* Tl2Hg3S4 [P1]: r2SCAN+rVV10 calculated direct gap Eg^dir 1.47 eV
* Sc5MoS9 [R3]: r2SCAN meta-GGA calculated direct gap Eg^dir 0.66 eV
* hexagonal NaLiTe [P63mc, #186]: HSE06 hybrid DFT calculated direct gap Eg^dir 3.00 eV
* tetragonal CaThPt2Sb2 [P-4m2, #115]: HSE06 hybrid DFT calculated direct gap Eg^dir 0.47 eV
* tetragonal NaNH2 (sodium amide) [I-4, #82]: HSE06 hybrid DFT calculated direct gap Eg^dir 3.52 eV
* cubic Tl2HgBr4 [Fd-3m, #227]: HSE06 hybrid DFT calculated direct gap Eg^dir 2.45 eV
* rhombohedral YBiSe3 [R3m, #160]: GGA-PBE calculated direct gap Eg^dir 1.34 eV
* rhombohedral K4HgAs2 [R-3m, #166]: r2SCAN+rVV10 calculated direct gap Eg^dir 1.14 eV
* anti-Ruddlesden-Popper Ba4Bi2O: HSE06 hybrid DFT calculated direct gap Eg^dir 1.09 eV
* rhombohedral BiSbTe3 [R3m, #160]: HSE06 hybrid DFT calculated direct gap Eg^dir 0.69 eV
* monoclinic Fe2VO5 [C2/c, #15]: r2SCAN+U calculated direct gap Eg^dir 1.12 eV
* orthorhombic Rb2AgVS4 [Fddd, #70]: HSE06 hybrid DFT calculated direct gap Eg^dir 2.23 eV
* cubic Tl3TaS4 [P-43m, #215]: HSE06 hybrid DFT calculated direct gap Eg^dir 4.20 eV; vs measured: Tl3TaS4 (I-43m): band gap = 2.7 eV (optical absorption edge)
* Tl2CrTiCl6 [C2/m]: r2SCAN meta-GGA calculated direct gap Eg^dir 0.51 eV
* orthorhombic CuF2 (copper(II) fluoride) [Pna21, #33]: HSE06 hybrid DFT calculated direct gap Eg^dir 4.51 eV
* Hf4TaNb3O18 [P1]: HSE06 hybrid DFT calculated direct gap Eg^dir 3.87 eV
* CsMoO(P2O7) [P21/c]: r2SCAN+U calculated direct gap Eg^dir 2.41 eV
* TiSiSe3 [R-3]: HSE06+D3 calculated direct gap Eg^dir 1.66 eV, theoretical density 4.82 g/cm³
* Heusler Li2CaSn: HSE06 hybrid DFT calculated direct gap Eg^dir 0.26 eV
* Hg2PtI6 [P21/c]: HSE06 hybrid DFT calculated direct gap Eg^dir 1.54 eV
* trigonal PdZrS2 [P3m1, #156]: HSE06 hybrid DFT calculated direct gap Eg^dir 1.14 eV
* triclinic S3O5F6 [P1, #1]: r2SCAN+D4 calculated direct gap Eg^dir 4.70 eV
* hexagonal ScF3 (scandium fluoride) [P6/mmm, #191]: PBE0 calculated direct gap Eg^dir 9.94 eV, theoretical density 2.36 g/cm³, energy relative to competing phases 10 meV per atom; vs measured: ScF3 (Pm-3m): density = 2.5 g/cm³
* cubic Cs2NiBr6 [Fm-3m, #225]: HSE06 hybrid DFT calculated direct gap Eg^dir 1.22 eV